r²SCAN run on K₂Na₂Nb₂Nd₄O₁₃ (space group C2/c, no. 15) finished: volume = 15.4 Å³ per atom; vs experimental value: volume 15.31 Å³/atom (294 K, diffraction)
r²SCAN+rVV10 run on BaY2F8 (space group C2/m) finished: formation energy = -4.48 eV per atom
r²SCAN+rVV10 run on LaPtCd2 (space group Cmcm), (001) surface finished: work function = 3.72 eV
r²SCAN run on BCsO₆Si₂(100) surface (space group I4₁/acd, no. 142) finished: surface energy = 0.55 J/m²
r²SCAN run on BaIn₂Pt₂ (space group I4/mmm, no. 139) finished: volume = 24.3 Å³ per atom
r²SCAN run on Ba₂₁F₄₈Tl₂ (space group Immm, no. 71) finished: density = 5.05 g/cm³, cohesive energy = 5.18 eV/atom
PBEsol run on B₂KO₆Ta (space group Cmc2₁, no. 36) finished: density = 3.67 g/cm³, energy above competing phases = 101 meV/atom
r²SCAN run on LiPTc (space group P4/nmm, no. 129) finished: density = 4.92 g/cm³, energy above competing phases = 104 meV/atom, cohesive energy = 4.31 eV/atom, states at Fermi level = 0.55 per eV per atom
HSE06 run on Ge2TeSe (space group P63mc) finished: calculated least direct gap = 1.00 eV, calculated band gap with spin-orbit coupling = 0.37 eV
r²SCAN run on F₄GaIn (space group Cmcm, no. 63) finished: formation energy = -2.53 eV per atom
HSE06 run on Be2SeS (space group Pmc21) finished: formation energy = -1.05 eV per atom
r²SCAN run on Ga₄Mn(411) surface (space group Im3̄m, no. 229) finished: work function = 4.18 eV
r²SCAN run on PdBi3 (space group Im-3), (310) surface finished: surface energy = 0.54 J/m²
r²SCAN+rVV10 run on F₇InSn (space group P2₁, no. 4) finished: density = 5.16 g/cm³, energy above competing phases = 9 meV/atom, cohesive energy = 4.14 eV/atom
r²SCAN+rVV10 run on As₉Sb₃SiSn₅Zn₆ (space group P1, no. 1), ISPIN = 1 finished: density = 5.51 g/cm³, cohesive energy = 3.01 eV/atom
r²SCAN run on Zr4C3N (space group R-3m) finished: shear modulus = 181 GPa, Young's modulus = 433 GPa
r²SCAN run on AgCu₆O₈ (space group Pmn2₁, no. 31) (remark: the magnetic order is undecided) finished: magnetic moment = 0.07 μB per atom
HSE06+D3 run on BaIn₂S₄Se₂Si (space group Fdd2, no. 43) finished: volume = 29.7 Å³ per atom
r²SCAN run on Gd₄Hf₃O₁₂ (space group R3, no. 146) finished: shear modulus = 75 GPa, Young's modulus = 199 GPa
r²SCAN+rVV10 run on AlBa₂S₄Tl(011) surface (space group Pnma, no. 62) finished: semilocal ionisation energy = 5.67 eV, semilocal electron affinity = 2.34 eV
r²SCAN run on Li₂PPt₃ (space group P4₃32, no. 212) finished: volume = 15.0 Å³ per atom
HSE06 run on FeO₄Ta (space group P4̄2₁m, no. 113) finished: calculated band gap = 3.63 eV
PBEsol run on BCo₁₆Fe₈Sn₇ (space group Fm3̄m, no. 225) finished: density = 9.37 g/cm³, energy above competing phases = 115 meV/atom, states at Fermi level = 0.80 per eV per atom
r²SCAN run on Na₅SbSe₈W(130) surface (space group C2, no. 5) finished: surface energy = 0.20 J/m²